DFT results

Crystal; Symmetry; System; Theory; Remark; Result; observed
Ga2AlSbAs2; P3m1, trigonal; -3% uniaxial strain along [11-20]; PBEsol; -; "elastic strain energy 6.421 meV/atom; stress along the uniaxial loading direction (positive for tension) -2.854 GPa"; -
FeMn2CSn; P4/mmm; -; PET-OMat-S (machine-learned potential); -; volume per atom 11.6 A^3/atom; -
GeSbSe; Pnna, orthorhombic; +1.5% biaxial strain in the (001) plane; HSE06@PBE; -; calculated VBM–CBM gap 1.16 eV; -
Hf2Zr2SnSe10; R-3m; -; MACE-MPA-0 (machine-learned potential); doubtful: it relaxed to a cell whose proportions differ from the given one's by over 8%; C44 15.53 GPa; -
Ni6GaSi; P4/mmm, tetragonal; +1% uniaxial strain along [110]; SevenNet-l3i5 (machine-learned potential); -; volume per atom 11.1 A^3/atom; -
RuFe; Pm-3m, cubic; -; PBEsol; -; "electronic density of states near the Fermi level (within about 0.2 eV) 1.418 states/eV per atom; average vF 3.664 10⁵ m/s; spin polarisation of the electronic states near the Fermi level -13.70 %; largest atomic spin magnetic moment 2.498 Bohr magnetons"; -
YHfCoNi; Pmc21, orthorhombic; +2.4% uniaxial strain along [100], other dimensions held; PBE; -; "⟨dNN⟩ 2.631 Å; shortest Ni–neighbor distance in the first coordination shell 2.601 Å; largest Ni–ligand distance in the first coordination shell 2.841 Å"; -
KLiNbCl6; F-43m, cubic; -; SevenNet-l3i5 (machine-learned potential); -; volume per atom 27.5 A^3/atom; -
NbS2Cl2; C2/m; -; r2SCAN; -; harmonic mean of the directional hole effective masses 2.115 m_e; -
ScAlO3; R3, rhombohedral; R3 order with 50% unlike pairs; MACE-MPA-0 (machine-learned potential); -; volume per atom 10.3 A^3/atom; ScAlO3 (Pnma): volume = 9.30 Å³/atom (293 K, diffraction)
rock-salt ScN; Fm-3m; -; WC; -; electronic density of states near the Fermi level (within about 0.2 eV) 0.028 states/eV per atom; -
BaCuCoAs2; F222, orthorhombic; -; LDA; -; "electronic density of states near the Fermi level (within about 0.4 eV) 0.793 states/eV per atom; largest atomic spin magnetic moment 0.246 Bohr magnetons"; -
AlB2-type ScB2; -; -; PBEsol; without LO-TO splitting; highest-frequency Γ mode without LO–TO splitting 762 cm-1; -
NaMn7O7F; P3m1, trigonal; +1.6% uniaxial strain along [0001]; PBE0; not the ground state; largest atomic spin magnetic moment 4.566 Bohr magnetons; -
4H-SiC; P63mc; +1.6% biaxial strain in the (11-20) plane; TPSS; -; harmonic mean of the directional hole effective masses 0.669 m_e; unstrained SiC (4H, P63mc): hole mass = 1 m_e (density-of-states)
MgPb2S2Se; Imm2; -; PET-OMat-S (machine-learned potential); without LO-TO splitting; highest-frequency Γ mode without LO–TO splitting 234 cm-1; -
Co4B3; C2/c, monoclinic; at 10 GPa; rev-vdW-DF2; -; "spin polarisation of the electronic states near the Fermi level -3.58 %; largest atomic spin magnetic moment 0.047 Bohr magnetons"; -
Ge4N4OS; Cm, monoclinic; -; HSE06@PBE; -; calculated lowest direct band-gap energy E_dir 4.234 eV; -
body-centered cubic Mo; -; at 5 GPa; PBEsol; -; "electronic density of states near the Fermi level (within about 0.2 eV) 0.609 states/eV per atom; average vF 8.194 10⁵ m/s; Drude plasma energy ħω_p averaged over directions 9.031 eV; direction-averaged ρλ 5.718 10⁻¹⁶ Ω m²"; "Mo (Im-3m): product of resistivity and mean free path = 7.7 10⁻¹⁶ Ω m² (film, 295 K, by Fuchs' model, Fuchs-Sondheimer fit of resistivity against thickness); Mo (Im-3m) at ambient pressure: plasma energy = 7.46 eV (by Drude fit to optical constants)"
ZnSnO2; P4mm, tetragonal; -; LDA+U; doubtful; harmonic mean of the directional hole effective masses 1.074 m_e; -
Cr2As; P4/nmm; -; PBE; -; "electronic density of states near the Fermi level (within about 0.4 eV) 0.905 states/eV per atom; largest atomic spin magnetic moment 1.329 Bohr magnetons"; ordered moment = 1.2 μB (for Cr, 77 K, Cr II site)
TiMoC2; R-3m, rhombohedral; -; PBE; -; "electronic density of states near the Fermi level (within about 0.2 eV) 0.325 states/eV per atom; average vF 5.396 10⁵ m/s"; -
Mg2TiGeO6; R3, rhombohedral; -3% biaxial strain in the (0001) plane; LDA; doubtful: the differences between the cells may be largely numerical noise or rounding; conduction-band effective mass 1.59 m_e; -
L10 MnGa; -; -; PBEsol; -; "electronic density of states near the Fermi level (within about 0.2 eV) 0.463 states/eV per atom; average vF 5.070 10⁵ m/s; spin polarisation of the electronic states near the Fermi level -25.92 %; largest atomic spin magnetic moment 2.426 Bohr magnetons"; -